First-principles data

silica [P6222] / rigid-ion Morse (force field) / volume: 14 Å³ per atom; vs observed: volume 13.23 Å³/atom (diffraction)